Q: What does DFT (PBEsol) give for VNiSi [P6̄2m] (remark: not the ground state)?
A: The volume is 11.9 A^3/atom.

Q: What does MACE-MPA-0+D3(BJ) (machine-learned potential) give for SiGeSb₂Se₆ [R3̄] (0% unlike-species pairs, R3̄ ordering)?
A: The volume is 26.2 A^3/atom.

Task: estimate the r2SCAN meta-GGA result for YAgAl [Pnma].
Answer: volume 21.4 A^3/atom

In experiments on unstrained As2Te3 (C2/m), the volume is 28.47 Å³/atom (diffraction).
Q: What does rev-vdW-DF2 give for alpha-As₂Te₃ (uniaxial strain ε = +3% along [001])?
A: The volume is 29.2 A^3/atom.

Task: estimate the rev-vdW-DF2 result for AuBi [Pmma].
Answer: volume 24.9 A^3/atom

In the lab, NaIO3 (Pna21) shows a volume of 14.94 Å³/atom (diffraction).
Task: estimate the r2SCAN meta-GGA result for NaIO3 [Pm-3m].
Answer: volume 13.9 A^3/atom

Q: What does DFT (PBEsol) give for Sc₆AsN₅ [P31m] (ε_biax = +0.5% in the (0001) plane)?
A: The volume is 15.4 A^3/atom.

Task: estimate the r2SCAN+SOC result for double perovskite LiLa₂TaO₆.
Answer: volume 12.9 A^3/atom

Q: What does PET-OMat-S (machine-learned potential) give for Fe5BSi2 [I4/mcm]?
A: The volume is 10.3 A^3/atom.

Q: What does r2SCAN meta-GGA give for BeZn₃TeS₃ [Amm2]?
A: The volume is 20.3 A^3/atom.

Task: estimate the r2SCAN meta-GGA result for Sr₂RuCuZn₆ [C2/m].
Answer: volume 20.5 A^3/atom

Q: What does vdW-DF-C09 give for Ba₂HfGeO₆ [P4/mmm]?
A: The volume is 13.2 A^3/atom.

Task: estimate the PET-OMAD-S+D3(BJ) (machine-learned potential) result for Ga₂Al₄P₅As [Cm] (ε_biax = +1% in the (001) plane).
Answer: volume 20.4 A^3/atom

Q: What does r2SCAN+D3(BJ) give for C₂As₂F₁₂N₂Te₄ [P2₁/c] (1 GPa)?
A: The volume is 17.5 A^3/atom.

Measurements on TiCr2 (P63/mmc) at ambient pressure find a volume of 14.05 Å³/atom (diffraction).
Q: What does DFT (PBEsol) give for C15 TiCr₂ (12 GPa)?
A: The volume is 12.3 A^3/atom.

Task: estimate the PET-MAD-S 1.6 (machine-learned potential) result for Cd₃HgS₃Se [P4/mmm].
Answer: volume 21.1 A^3/atom